DFT results

1. Li2O in Fm-3m, +4.5% uniaxial strain along [001]: BLYP low-frequency dielectric constant 8.7 [observed: unstrained Li2O (Fm-3m): static permittivity 6 (at 7-15 GHz, before irradiation, microwave cavity perturbation)]
2. Ba2BiSbO2Te3 in No. 8: DFT-PBEsol (remark: doubtful) low-frequency dielectric constant 43.4
3. Mg3In2Se6 in R3: DFT-PBEsol (remark: doubtful) low-frequency dielectric constant 9.4
4. Cs2AgBiCl6 double perovskite in Fm-3m, -2.4% biaxial strain in the (001) plane: DFT-PBEsol low-frequency dielectric constant 13.8
5. K2YO6Br in Fm-3m, on the lattice of K2YO6I: DFT (r2SCAN) (remark: doubtful) low-frequency dielectric constant 26.9
6. rhombohedral KNbO3 in R3m, -2% biaxial strain in the (0001) plane: DFT-PBEsol low-frequency dielectric constant 53.2 [observed: unstrained KNbO3 (perovskite, Amm2): static permittivity 700 (298 K)]
7. rock-salt AlN, ε_biax = -2.4% in the (001) plane: DFT (r2SCAN) low-frequency dielectric constant 18.1 [observed: unstrained AlN (wurtzite, P63mc): static permittivity 9.14 (300 K, reflectivity)]
8. RbAg2AuS2 in No. 12, ε_biax = +0.8% in the (010) plane: DFT (r2SCAN) low-frequency dielectric constant 7.9
9. KInO2 in No. 194: N12 low-frequency dielectric constant 10.3
10. Be2Zn2TeSe3 in No. 6, ε_biax = +1% in the (100) plane: DFT (r2SCAN) low-frequency dielectric constant 9.0
11. K2HfBr6 in No. 12, at the lattice parameters of Tl2HfBr6: DFT (r2SCAN) low-frequency dielectric constant 8.0
12. Cs5CuO2Te in P4/mmm, at 0.5 GPa: DFT (r2SCAN) (remark: doubtful) low-frequency dielectric constant 9.7
13. ZnSiAsP in No. 24: DFT (r2SCAN) low-frequency dielectric constant 11.9
14. Sr2BrCl3 in No. 115: DFT-PBEsol low-frequency dielectric constant 8.3
15. InAlPAs in No. 156: DFT-PBEsol (remark: doubtful) low-frequency dielectric constant 12.7
16. Cu2ZnCdV2O8 in No. 12: DFT-PBEsol (remark: doubtful: two programs disagree under PBEsol) low-frequency dielectric constant 15.9
17. NaLiSn2Br6 in R3: DFT (r2SCAN) low-frequency dielectric constant 11.3
18. scheelite-type YVO4: DFT (LDA) low-frequency dielectric constant 15.7 [observed: YVO4 (I41/amd): static permittivity 9.9 (polycrystal, microwave dielectric measurement)]
19. Rb3InH6 in No. 225, at the lattice parameters of Rb3RhH6: DFT-PBEsol low-frequency dielectric constant 12.2
20. Sr2HgO2Br2 in No. 12: r2SCAN+D3(BJ) low-frequency dielectric constant 9.8
21. Zn5S2SeTe2 in I-4m2: DFT-PBEsol (remark: doubtful) low-frequency dielectric constant 10.8
22. Rb2InAlS4 in No. 10: DFT-PBEsol low-frequency dielectric constant 12.7
23. K4HClBr2 in No. 10, ε_biax = +1.5% in the (001) plane: DFT-PBEsol low-frequency dielectric constant 7.5
24. Mg2CdHgZnS5 in No. 8: DFT-PBEsol low-frequency dielectric constant 9.7